Calculations on monoclinic Al$_5$InN$_6$ (No. 8) with HSE06@PBE yield a calculated bandgap of 3.9 eV.

Calculations on tetragonal C$_3$GeSi$_4$ (No. 115) with PBEsol yield a ΔE$_f$ of 0.1 eV/atom.

Calculations on Al2AsSb (P-4m2) (+2% uniaxial strain along [110], other dimensions held) with PBE (remark: without LO-TO splitting) yield a highest optical phonon frequency at Γ of 343 cm-1.

Calculations on hexagonal IMoSb (No. 187) with rev-vdW-DF2 yield a D$_{calc}$ of 7.877 g/cc, an average nearest-neighbor distance ⟨d$_{NN}$⟩ of 2.793 angstrom, a length of lattice vector a of 3.425 angstrom, a c lattice constant of 14.30 angstrom and a ⟨d⟩ from the Mo site to its 6 NNs of 2.793 angstrom.

Calculations on orthorhombic CoFePt$_2$ (No. 47) with PBEsol yield a DOS near E$_F$ (about ±0.2 eV) of 1.023 states/eV per atom, an average v$_F$ of 3.052 10⁵ m/s, a spin polarisation near the Fermi level of -59.58 %, a maximum site-projected spin moment of 2.908 μB, a ħω_p (directional average) of 6.234 eV and an orientationally averaged ρλ figure of merit of 7.129 10⁻¹⁶ Ω m².

Calculations on monoclinic ordered Ga$_{0.125}$Al$_{0.875}$N (No. 8) with MACE-MPA-0 (machine-learned potential) yield a ΔE$_f$ of -1.3 eV/atom.

With PBE, we obtain for tetragonal ordered Ge$_{0.25}$Si$_{0.75}$ (No. 115) an elastic modulus C$_{33}$ of 141.0 GPa, an elastic modulus C$_{44}$ of 70.16 GPa, a Hill-averaged Poisson ratio of 0.211, a Vickers hardness (empirical model) of 8.860 GPa, a longitudinal sound speed in the polycrystalline material of 7.230 km/s and a S-wave velocity of the polycrystalline material of 4.378 km/s.

Calculations on tetragonal CoMoNiSi$_6$ (No. 107) (at 6 GPa) with PBEsol yield a DOS near E$_F$ (about ±0.2 eV) of 0.299 states/eV per atom.

Calculations on orthorhombic CuIrNiRu (No. 25) (ε = -1.5% along [100], all other strain components zero) with PBE yield an average nearest-neighbor distance ⟨d$_{NN}$⟩ of 2.565 angstrom, a min. Ni–1NN distance of 2.563 angstrom and a longest Ni–neighbour distance in the first coordination sphere of 2.672 angstrom.

Calculations on rhombohedral CuW (No. 166) (-2.25% (0001) biaxial strain, out-of-plane dimension fixed) with PBEsol yield a DOS near E$_F$ (about ±0.2 eV) of 0.562 states/eV per atom, an average v$_F$ of 6.313 10⁵ m/s, an elastic strain energy of 31.05 meV per atom and a mean biaxial stress (tension positive) of -16.55 GPa.

With SevenNet-0 (machine-learned potential), we obtain for MnPdNi2 (I4/mmm) a Hill-averaged shear modulus G$_H$ of 33.25 GPa, a Young's modulus E in the Hill approximation of 92.20 GPa, an elastic modulus C$_{11}$ of 165.1 GPa, an elastic modulus C$_{12}$ of 140.8 GPa, an elastic modulus C$_{13}$ of 121.3 GPa and an elastic modulus C$_{33}$ of 140.3 GPa.

With PBE, we obtain for alpha-quartz silica (No. 154) (biaxially strained by -2.4% in the (0001) plane) a static dielectric constant of 5. In the lab, unstrained SiO2 (α-quartz, P3121) shows a static permittivity of 4.6 (single crystal).

With HSE06@PBE, we obtain for orthorhombic ordered Hf$_{0.75}$Zr$_{0.25}$O$_2$ (No. 38) (+1% [001] uniaxial strain) a calculated bandgap of 6.4 eV.

Calculations on tetragonal O$_6$PbRuSr$_2$ (No. 87) with MACE-MPA-0 (machine-learned potential) yield a volume per atom of 14 Å^3/atom.

Calculations on WSiC2 (P63mc) with revTPSS (remark: doubtful: it includes the strain energy of another functional's geometry) yield a ΔE$_f$ of 0.3 eV/atom.

Calculations on tetragonal In$_4$La$_3$Sc (No. 107) with MS2 yield a DOS at the Fermi level of 0.961 states/eV per atom.

Calculations on monoclinic InN$_5$Sc$_3$Y (No. 8) with r2SCAN yield a direction-averaged hole mass m$_h$ (harmonic mean) of 0.692 m0.

With MACE-MPA-0 (machine-learned potential), we obtain for tetragonal Bi$_2$OSr$_4$ (No. 139) a Hill-averaged shear modulus G$_H$ of 25.76 GPa, a Young's modulus E in the Hill approximation of 63.66 GPa, an elastic modulus C$_{11}$ of 79.18 GPa, an elastic modulus C$_{12}$ of 20.75 GPa, an elastic modulus C$_{13}$ of 21.24 GPa and an elastic modulus C$_{33}$ of 76.67 GPa.

With PBEsol, we obtain for AgLiCuS2 (I-4m2) (at 8 GPa) a volume strain ε$_V$ of -9.142 %.

With PET-OMAD-S (machine-learned potential), we obtain for tetragonal niobium arsenide (No. 109) (keeping the NbP lattice) a bulk modulus of 251 GPa. Measurements on NbAs (tetragonal, I41md) find a bulk modulus of 179.6 GPa (powder, 300 K, high-pressure XRD).

With LAK, we obtain for trigonal AgLiSn$_2$ (No. 164) a DOS near E$_F$ (about ±0.2 eV) of 0.357 states/eV per atom and an average v$_F$ of 9.838 10⁵ m/s.

With LDA, we obtain for wurtzite gallium nitride (No. 186) a lowest Γ-point phonon frequency excluding acoustic modes (imaginary reported as negative) of 139.8 cm-1 and a ⟨ε$_∞$⟩ of 5.686. As measured, it has an electronic permittivity of 5.35 (hexagonal, 298 K).

With LDA, we obtain for face-centered cubic niobium a volume per atom of 18 Å^3/atom. Experimentally, Nb (Im-3m) has a volume of 18.56 Å³/atom (diffraction).

With PBE+D3(BJ), we obtain for rhombohedral B$_5$N$_6$Sc (No. 155) a m$_e$* of 0.69 m0.

Calculations on rock-salt ZrN (Fm-3m) (+0.8% biaxial strain in the (001) plane) with PET-OMAD-S (machine-learned potential) yield a volume per atom of 12 Å^3/atom. Experiment gives unstrained ZrN (Fm-3m) a volume of 11.99 Å³/atom (diffraction).

With TASK, we obtain for hexagonal SeTeW (No. 186) a m$_e$* of 0.44 m0.

With PBE+U, we obtain for tetragonal calcium fluoride (No. 136) a volume per atom of 16 Å^3/atom. In the lab, CaF2 (Fm-3m) shows a volume of 13.58 Å³/atom (diffraction).

Calculations on trigonal Au$_2$NiPdSn$_4$ (No. 164) (biaxially strained by -1.2% in the (0001) plane) with MACE-MPA-0 (machine-learned potential) yield a volume per atom of 21 Å^3/atom.

With MACE-MPA-0 (machine-learned potential), we obtain for trigonal ordered Mg$_{0.25}$Cd$_{0.25}$Zn$_{0.5}$S (No. 156) (+1.5% [0001] uniaxial strain) a volume per atom of 23 Å^3/atom.

Calculations on monoclinic ordered Ba$_{0.5}$Ca$_{0.5}$Cd$_2$Sb$_2$ (No. 10) (+3% [010] uniaxial strain) with PBE yield a longest Ca–neighbour distance in the first coordination sphere of 3.400 angstrom and a mean lateral strain ε$_{lat}$ of -0.826 %.

Calculations on orthorhombic AlGaNSb (No. 25) with MACE-MPA-0 (machine-learned potential) (remark: doubtful: it relaxed to a cell whose proportions differ from the given one's by over 8%) yield a bulk modulus of 79 GPa.

Calculations on rhombohedral Mg$_2$O$_6$SiTi (No. 146) with PBE yield a lowest Γ-point phonon frequency excluding acoustic modes (imaginary reported as negative) of 227.6 cm-1, a ⟨ε$_∞$⟩ of 4.053, a long-wavelength refractive index n$_∞$ averaged over polarisation directions of 2.013 and a birefringence n$_∥$ − n$_⊥$ relative to the optic axis of -0.197.